DFT results

## Au2In2SnSb [R3m]
HSE06 results
calculated E_gap: 0.00 eV

## Ag2GeS3 [Cc]
PBEsol results
calculated E_gap: 0.29 eV
experimental value: Ag2GeS3 (Cmc21): optical gap = 2.04 eV (extrapolated as for an indirect gap, at an unstated temperature, by diffuse reflectance, on a polycrystalline sample)

## CsRbGeCl4 [I4mm, tetragonal], +2% uniaxial deformation along [110], cell otherwise fixed
GLLB-SC results
calculated E_gap: 2.87 eV

## Sc4SiO8 [C2/m, monoclinic]
r2SCAN results
calculated E_gap: 4.11 eV

## RbTl3Si2Se6 [P1]
DD-r²SCANH results
calculated E_gap: 2.95 eV

## CuAl [Pm-3m, cubic]
HISS results
calculated E_gap: 0.00 eV
experimental value: CuAl (C2/m): band gap = 0 eV (metallic, no gap)

## NiAs-type SnCu [P63/mmc], -1% biaxial strain in the (0001) plane
HSE06 results
calculated E_gap: 0.00 eV

## Hf2Zr2Se7Te [Pm]
HSE06+D3(BJ) results
calculated E_gap: 0.40 eV

## MgAl2Te4 [P-42m], on the lattice of MgGa2Te4
HSE06 results
calculated E_gap: 2.30 eV

## 2H-tungsten diselenide [P63/mmc, hexagonal]
HISS+SOC results
calculated E_gap: 1.49 eV
experimental value: band gap = 1.2 eV (layer-type)

## Na3AgCl3Br [Pm-3m]
r²SCAN+D3(BJ)-ATM results
calculated E_gap: 2.37 eV

## RuNiCuAl2 [I4mm], +1.2% uniaxial strain along [110]
AM05 results
calculated E_gap: 0.00 eV

## Al8As5Sb3 [R3m]
HSE06 results
calculated E_gap: 1.23 eV

## Li3H3N2 [Pm, monoclinic]
LDA results
calculated E_gap: 1.83 eV

## GaAl3As2PSb [Pm, monoclinic], (001) biaxial strain, ε = -0.5%
HSE06 results
calculated E_gap: 0.94 eV

## Li2SiTeO6 [R3]
HSE06 results
calculated E_gap: 5.56 eV

## BaCu2AsP [I4mm, tetragonal], lattice parameters set to BaRh2AsP values
HSE06 results
calculated E_gap: 0.00 eV

## LaLu2F3At6 [Cm]
HSE06+D3(BJ) results
calculated E_gap: 2.96 eV

## YAuF6 [R-3, rhombohedral]
HSE06 results
calculated E_gap: 0.00 eV

## Ti5MoAl2C4 [P3m1, trigonal]
HSE06 results
calculated E_gap: 0.00 eV

## CuInSe2 [P-4m2], -1.5% biaxial strain in the (001) plane
B3LYP results
remark: doubtful: the run may have ended in a false, metastable or unconverged electronic or spin state
calculated E_gap: 0.00 eV
experimental value: unstrained CuInSe2 (phase not stated): band gap = 0.98 eV (single crystal, 100 K, direct)

## BaSr2Tl3S3Cl3 [Cm, monoclinic]
sX-LDA results
calculated E_gap: 2.97 eV

## In6P5Sb [C222]
vdW-DF2 results
remark: doubtful: the gap is so narrow that the bands may be crossed or inverted
calculated E_gap: 0.03 eV
experimental value: In6P5Sb (alloy, F-43m): band gap = 1.03 eV (film, 10 K, fit to optical absorption spectrum)

## CoSnCl5F [P1], at 2 GPa
PBEsol+U results
calculated E_gap: 2.08 eV

## MgCdZn2TeSe3 [Cm, monoclinic], +1.5% shear deformation between [010] and [001]
PBEsol results
calculated E_gap: 1.12 eV

## SrCuNiP2 [I-4m2]
HSE06 results
calculated E_gap: 0.00 eV

## Ga5AlN4P2 [P3m1]
HISS results
calculated E_gap: 0.00 eV

## BeNaAgSiSe4 [I-4, tetragonal]
LDA results
calculated E_gap: 1.49 eV

## Sn2Ge3SiN8 [R3m, rhombohedral]
HSE06 results
calculated E_gap: 2.81 eV

## AgB [P-3m1, trigonal], lattice parameters set to PtB values
LAK results
calculated E_gap: 0.00 eV

## Rb2InAlS4 [P2/m]
Hartree-Fock+SOC results
calculated E_gap: 9.10 eV

## BaMgB2O5 [C2], +1% biaxial strain in the (100) plane
r²SCAN+D3(BJ) results
calculated E_gap: 5.08 eV